{"formula": "Ta3TiCr2Pt2", "sg": "I4mm", "xc": "MACE-MPA-0 (machine-learned potential)", "mean atomic volume [A^3/atom]": 15.6}
{"formula": "BaSrRu2Rh4In8", "sg": "P2/m", "xc": "PET-OMat-S (machine-learned potential)", "mean atomic volume [A^3/atom]": 22.5}
{"formula": "Mg2YAsO6", "sg": "R3", "xc": "rSCAN", "mean atomic volume [A^3/atom]": 10.8}
{"formula": "SrZrTi2O7", "sg": "C2", "xc": "MACE-MPA-0+D3(BJ) (machine-learned potential)", "mean atomic volume [A^3/atom]": 15.0}
{"formula": "RbZnP", "sg": "P-6m2", "xc": "DFT-LDA", "mean atomic volume [A^3/atom]": 24.3}
{"formula": "W2NiAl3", "sg": "R-3m", "xc": "EAM (force field)", "remark": "doubtful: it relaxed to a cell whose proportions differ from the given one's by over 8%", "mean atomic volume [A^3/atom]": 15.3}
{"formula": "PtAl4Ga", "sg": "P4/mmm", "xc": "BEEF-vdW", "mean atomic volume [A^3/atom]": 18.2}
{"formula": "BaYCrNiO5", "sg": "P4mm", "xc": "DFT (PBEsol)", "mean atomic volume [A^3/atom]": 12.2}
{"formula": "C24H10F24N10Rh2", "sg": "P-1", "case": "0.5 GPa", "xc": "HSE06+D3(BJ)", "remark": "doubtful: the cell isn't fully relaxed", "mean atomic volume [A^3/atom]": 11.9, "experiment": "C24H10F24N10Rh2 (P-1) at ambient pressure: volume = 12.58 Å³/atom (100 K, diffraction)"}
{"formula": "TiCu2Al", "sg": "Fm-3m", "case": "+2.4% (111) biaxial strain", "xc": "MACE-MPA-0 (machine-learned potential)", "mean atomic volume [A^3/atom]": 14.3, "experiment": "unstrained TiCu2Al (Fm-3m): volume = 13.66 Å³/atom (diffraction)"}
{"formula": "Ca3Cd2As4", "sg": "C2/m", "xc": "r2SCAN meta-GGA", "mean atomic volume [A^3/atom]": 24.2}
{"formula": "A15 Nb3Au", "case": "-3.6% (001) biaxial strain", "xc": "BEEF-vdW", "mean atomic volume [A^3/atom]": 17.2, "experiment": "unstrained Nb3Au (Pm-3n): volume = 17.66 Å³/atom (diffraction)"}
{"formula": "Zr5BSn3", "sg": "P63/mcm", "case": "uniaxially strained by -0.5% along [1-100]", "xc": "DFT (PBEsol)", "mean atomic volume [A^3/atom]": 19.8}
{"formula": "PtPd3Ni2Si3", "sg": "Amm2", "case": "+1.5% (001) biaxial strain", "xc": "PET-OMat-S (machine-learned potential)", "mean atomic volume [A^3/atom]": 13.6}
{"formula": "CaNa2I4", "sg": "C2/m", "xc": "r2SCAN meta-GGA", "mean atomic volume [A^3/atom]": 38.2}
{"formula": "oxammite (C2H10N2O5)", "case": "4 GPa", "xc": "r2SCAN+D3(BJ)", "mean atomic volume [A^3/atom]": 7.0, "experiment": "C2H10N2O5 (P21212) at ambient pressure: volume = 8.30 Å³/atom (diffraction)"}